Computed values

Crystal; Space group; experiment; Functional; Shear modulus of elasticity [GPa]; Modulus of elasticity [GPa]
aluminum fluoride; P6322; -; r2SCAN meta-GGA; 83; 196
fluorite-type CuAl2; Fm-3m; CuAl2 (I4/mcm): shear modulus 41.4 GPa (4.2 K, ultrasonic pulse-echo), Young's modulus 110 GPa; r2SCAN+rVV10; 63; 158
LiRu2Si; Fm-3m; -; r2SCAN meta-GGA; 102; 264
Cu2Pd2O3; I41/amd; -; r2SCAN+U; 23; 65
Rb2HfTe2F; P-3m1; -; r2SCAN+rVV10; 20; 51
zinc orthotellurate; R-3; -; r2SCAN meta-GGA; 39; 107
MgInAlS4; R3m; -; r2SCAN meta-GGA; 17; 42
Cs2Cd3Te4; P2/c; -; r2SCAN+rVV10; 10; 27
CuInHfSe3; Cmcm; -; r2SCAN+rVV10; 26; 65
LuCuO2; P63/mmc; -; r2SCAN meta-GGA; 39; 108
rock-salt tin arsenide; -; -; r2SCAN meta-GGA; 43; 108
Y2ZrS5; Pnma; -; r2SCAN+rVV10; 50; 127
HgGeTe; P3m1; -; r2SCAN+rVV10; 13; 34
YInSnTe3; P3m1; -; r2SCAN+rVV10; 21; 53
LiPd2Be15; P3m1; -; r2SCAN meta-GGA; 129; 291
AgGeSbO5; Pna21; -; r2SCAN meta-GGA; 42; 105
Ag2Cu4Ta2TeSe7; Cm; -; r2SCAN+rVV10; 19; 47
Ba2SrOs3Ir3B6; F222; -; r2SCAN meta-GGA; 67; 176
Fe4CoNi; C2/m; -; r2SCAN meta-GGA; 83; 216
Sc7Hf2TaN10; P2/m; -; r2SCAN meta-GGA; 185; 442
Sr2La3B24H4; I4/mmm; -; r2SCAN meta-GGA; 97; 230
Ti2Ta2O9; Cmcm; -; r2SCAN meta-GGA; 47.4; 128
Ba2C6N; P-3m1; -; r2SCAN meta-GGA; 60; 153
HfTa2Sb; Cmcm; -; r2SCAN+rVV10; 54; 146